Computed values

When Ga6N5P [P3m1] is calculated with AM05 (remark: doubtful: it includes the strain energy of another functional's geometry), the E_f is -0.50 eV per atom.

We ran PBE on cobalt iridium nickel silicide (CoIr2NiSi4) [#6] and found that its mass per unit volume is 9.524 g/cm³, its mean nearest-neighbour (NN) spacing is 2.351 angstrom, its unit-cell parameter a is 5.306 angstrom, its lattice constant b is 3.318 angstrom, its c-axis length is 6.084 angstrom and its β (conventional cell) is 90.06 deg.

We ran PBE on fcc iridium [#225] and found that its density of states within about 0.2 eV of the Fermi energy is 0.947 states/eV per atom, its average band velocity magnitude at EF is 7.669 10⁵ m/s, its G_VRH is 222.6 GPa, its aggregate Young's modulus Y (VRH) is 551.2 GPa, its C11 is 588.4 GPa and its C12 is 232.2 GPa. In the lab, it shows a shear modulus of 209 GPa (fcc), a Young's modulus of 528 GPa (fcc, 293 K), a C11 of 600 GPa (single crystal, 294 K) and a C12 of 242 GPa (single crystal, 300 K).

When the W-Mn compound WMn [#65] is calculated with PBEsol, the density of states within about 0.2 eV of the Fermi energy is 0.877 states/eV per atom, the average band velocity magnitude at EF is 4.474 10⁵ m/s, the degree of spin polarisation around EF is 38.40 % and the max. atomic spin moment ms is 1.442 μ_B.

We ran PBE on ordered Mg0.5Zn0.5O [#31] (ε_[001] = -1.6%, uniaxial) and found that its average volume per atom is 12.2 A^3/atom.

When tantalum titanium carbide (Ta2TiC3) [#12] is calculated with CHGNet 0.3.0 (machine-learned potential), the average volume per atom is 11.0 A^3/atom.

When an atomically thin sheet of BiAsTa2O4S4 is calculated with PBEsol (remark: doubtful), the electron affinity is 4.07 eV.

When Nb2W2S7Se [#6] (ε_[100] = -1.2%, uniaxial) is calculated with PBE+D3(BJ) (remark: doubtful), the density of states within about 0.4 eV of the Fermi energy is 0.450 states/eV per atom.